DFT results

Experimentally, bulk CuGaSe2 (chalcopyrite, I-42d) has a band gap of 1.68 eV. According to HSEsol, a (110)-oriented chalcopyrite copper gallium selenide surface (d_slab = 6.0 Å) has a calculated energy gap of 1.60 eV.

In experiments on Zn2CaSb2 (P-3m1), the band gap is 0.26 eV (polycrystal, thermal gap from the Seebeck maximum). At the optB86b-vdW level, trigonal Zn2CaSb2 (P-3m1, #164) shows a calculated energy gap of 0.00 eV.

In the lab, In0.5Al0.5N (alloy, wurtzite, P63mc) shows an optical gap of 2.56 eV (film, sputtered on sapphire, degenerate n-type 10^20-10^21 cm-3, Burstein-Moss shifted). At the r2SCAN level, trigonal ordered In0.5Al0.5N (P3m1, #156) shows a calculated energy gap of 1.29 eV.

According to HSE06@PBE, Al3In3P5As (P1) has a calculated energy gap of 2.13 eV.

At the HSE06 level, the (100) surface of RuSeTe (Pmn21) (9.9 Å film) (remark: doubtful: the step to a band edge, which was taken from another method's bands, may not hold here) shows a calculated energy gap of 0.74 eV.

In the lab, Ga2S3 (Cc) shows a band gap of 2.8 eV. At the PBEsol level, monoclinic gallium sesquisulfide (Cc, #9) shows a calculated energy gap of 1.50 eV.

Measurements on CdGeAs2 (I-42d) find a band gap of 0.53 eV. According to MS2, chalcopyrite cadmium germanium arsenide (I-42d, #122) (remark: doubtful: so small a gap may close between the k-points) has a calculated energy gap of 0.09 eV.

At the HSE06 level, monoclinic GeSi2N4 (P21/m, #11) shows a calculated energy gap of 5.28 eV.

When PtS2 (1T layered, P-3m1) is measured, the band gap is 1.03 eV (few layers, film, 3.8 nm, 77 K, STS). At the HSE06 level, a sheet of PtS2 (P-3m1) (2 layers) shows a calculated energy gap of 1.41 eV.

In the lab, bulk InP (F-43m) shows a band gap of 1.34 eV (298 K). At the HSE06@PBE level, the (110) surface plane of indium(III) phosphide (InP) (d_slab = 10.4 Å) shows a calculated energy gap of 1.69 eV.

At the vdW-DF-cx level, an atomically thin sheet of monoclinic ordered Sn0.5Ge0.5Se2 (P2/m, #10) (1L) shows a calculated energy gap of 0.29 eV.

According to r2SCAN, a (100)-oriented monoclinic ordered Hf0.8Zr0.2C surface (C2/m, #12) (d_slab = 9.4 Å) has a calculated energy gap of 0.00 eV.

At the PBE level, a (10-11)-oriented trigonal SnGe2 surface (P-3m1, #164) (hydrogen-terminated film, 7.0 Å thick) shows a calculated energy gap of 0.00 eV.

According to PBEsol, the (010) surface of TaNb (Cmmm) (13.9 Å film) has a calculated energy gap of 0.00 eV.

In the lab, YBi (Fm-3m) shows a band gap of 0 eV (metallic, no gap). At the LDA (VWN) level, rock-salt yttrium bismuthide shows a calculated energy gap of 0.00 eV.

At the PBE level, a film, in (100) orientation, of WTa (thickness of about 8 Å, with substitution of the outermost Ta by Nb) shows a calculated energy gap of 0.00 eV.

According to PBE, a (11-20)-oriented trigonal FeLiRb2F6 surface (P-3m1, #164) (d_slab = 12.1 Å) (remark: doubtful) has a calculated energy gap of 1.11 eV.

At the LDA level, an atomically thin sheet of rhombohedral GaTlGe2Te2 (R3m, #160) (1L) shows a calculated energy gap of 0.00 eV.

According to PBE, a sheet of TiSn2SSe5 (Cm) (2 layers) has a calculated energy gap of 0.00 eV.

When BaSiN2 (Cmce) is measured, the optical gap is 4.1 eV (roughly, at an unstated temperature). According to HSE06@PBE, BaSiN2 (Cmce) has a calculated energy gap of 4.11 eV.

At the r²SCAN+D3(BJ) level, monoclinic SnGeSSe3 (Pm, #6) shows a calculated energy gap of 0.36 eV.

According to GW (G0W0@PBE), AlGa3P4 (P-43m) has a calculated energy gap of 2.06 eV.

At the r2SCAN level, Rb2Au2ICl5 (P1) shows a calculated energy gap of 0.64 eV.

In experiments on bulk GeS0.5Se0.5 (alloy, Pnma), the band gap is 1.28 eV (optical absorption). According to LDA, an atomically thin sheet of monoclinic ordered GeS0.5Se0.5 (P21/m, #11) (2-layer stack) has a calculated energy gap of 1.05 eV.

According to PBEsol, trigonal WTeMoO9 (P3m1, #156) has a calculated energy gap of 1.34 eV.

At the HSE06 level, a sheet of HfSn2SSe5 shows a calculated energy gap of 1.08 eV.

At the PBEsol level, an atomically thin sheet of trigonal ordered GaSe0.5S0.5 (P3m1, #156) (2-layer stack) shows a calculated energy gap of 1.71 eV.

Measurements on NiPtSi (P-62m) find a band gap of 0 eV (metallic, no gap). According to RPBE, trigonal NiPtSi (P3m1, #156) has a calculated energy gap of 0.00 eV.

Experiment gives SiO2 (phase not stated) a band gap of 8.8 eV. According to GLLB-SC, alpha-cristobalite silicon dioxide (P41212, #92) has a calculated energy gap of 9.76 eV.

At the HSE06@PBE level, a sheet of BaSnF4 (P4/nmm) (2 layers) shows a calculated energy gap of 4.34 eV.

At the LDA (VWN) level, a film, in (001) orientation, of yttrium mononitride (YN) (thickness of about 12 Å, with substitution of the outermost Y by Lu) shows a calculated energy gap of 0.00 eV.

According to LDA, a film, in (001) orientation, of WGeSi (~12 Å slab cut parallel to {101} of the tetragonal parent structure, with Ta occupying the outermost Ge sites) has a calculated energy gap of 0.00 eV.